At the DFT-PBEsol level, ordered Mg0.25Zn0.75O (Pmm2, #25) (P = 10 GPa) (remark: doubtful) shows an εs of 8. At the PBE+D3(BJ) level, ZrS2 (P-3m1, #164) (-1.5% biaxial strain parallel to (0001)) shows an εs of 38. Experiment gives unstrained ZrS2 (CdI2 type, P-3m1) a static permittivity of 34.5 (in the basal plane, 298 K, from oscillator fit to reflectance, infrared reflectance). According to DFT (r2SCAN), B8 BaO (+1% biaxial strain parallel to (0001)) has an εs of 25. In experiments on unstrained BaO (Fm-3m), the static permittivity is 34 (dielectric measurement up to radio frequencies). According to DFT-PBE, wurtzite AlN (P63mc, #186) (P = 10 GPa) has an εs of 8. Measurements on AlN (wurtzite, P63mc) at ambient pressure find a static permittivity of 9 (at 1 MHz). At the DFT-PBE level, γ-CuI (remark: doubtful) shows an εs of 8. Experiment gives it a static permittivity of 6.5. At the DFT (r2SCAN) level, AgAlTe2 (I-42d) shows an εs of 10. According to DFT-PBE, ordered Cs1.5Rb0.5PtCl6 (P-4m2, #115) ([001]–[100] shear strain: +2.25%) has an εs of 7. According to DFT-PBEsol, rock-salt LiCl (-0.8% axial strain in the [001] direction) has an εs of 11. Experimentally, unstrained LiCl (Fm-3m) has a static permittivity of 12 (table mostly at 300 K). At the DFT-PBE level, CO2 (P43212, #96) shows an εs of 8. Measurements on CO2 (Pa-3) find a static permittivity of 2.12 (polycrystal, 96% dense, time-domain reflectometry). At the DFT-PBE level, Al2CS (R3m, #160) (-1.2% biaxial strain parallel to (0001)) shows an εs of 11. At the DFT-PBEsol level, GaAlN2 (R3m) (+1.5% uniaxial strain along [11-20]) shows an εs of 9. At the DFT (LDA) level, ordered Ga0.5Al0.5P (P3m1, #156) (-1.5% axial strain in the [0001] direction) shows an εs of 11. At the DFT-PBEsol level, α-B (R-3m, #166) (+3% axial strain in the [1-100] direction) shows an εs of 10. Measurements on unstrained B (phase not stated) find a static permittivity of 13 (at 0.5 MHz). At the DFT (r2SCAN) level, HfTiZr2O8 (I-42m) (+0.75% biaxial strain in the (001) plane) shows an εs of 37. At the DFT-PBEsol level, GaP (R-3m) (-1% biaxial strain in the (11-20) plane) (remark: doubtful) shows an εs of 14. When unstrained GaP (cubic, F-43m) is measured, the static permittivity is 11. At the DFT-PBEsol level, ordered HfSn0.5Ge0.5O4 (Cmmm, #65) ((001) in-plane biaxial strain of +1%, no out-of-plane cell relaxation) shows an εs of 20. At the DFT-PBEsol level, KNa2AuO2 (I4mm) shows an εs of 8. According to PBE+D3(BJ), ordered W0.5Mo0.5S2 (P-3m1, #164) (-0.5% biaxial strain parallel to (0001)) has an εs of 12. At the DFT-PBEsol level, ScCu2GaO4 (P-3m1) (+0.8% uniaxial strain along [0001]) shows an εs of 12. At the DFT-PBE level, ordered Mg0.5Cd0.5Te (P-4m2, #115) shows an εs of 10. At the DFT-PBE level, half-Heusler TaFeSb (+3% axial strain in the [110] direction) shows an εs of 38. According to DFT-PBE, cubic perovskite KMgF3 has an εs of 7. As measured, it has a static permittivity of 5.98. At the DFT-PBE level, GeHf2N4 (I-42d) shows an εs of 31. At the PBE+D3(BJ) level, TiPBr (P3m1, #156) ((0001) in-plane biaxial strain of -1.5%, no out-of-plane cell relaxation) (remark: doubtful) shows an εs of 29.